Simulation summary

At the PBE+D3 level, delta-MoN (P63mc) shows a lattice constant a of 5.693 Å and a lattice constant c of 5.637 Å. Experimentally, MoN (P63mc) has a = 5.742, c = 5.619 Å (hexagonal delta, powder XRD).

At the HSEsol level, chalcopyrite ZnSnAs2 (I-42d) shows a lattice constant a of 5.825 Å and a lattice constant c of 11.667 Å. Experimentally, it has a = 5.851, c = 11.703 Å (experimental value quoted from earlier work).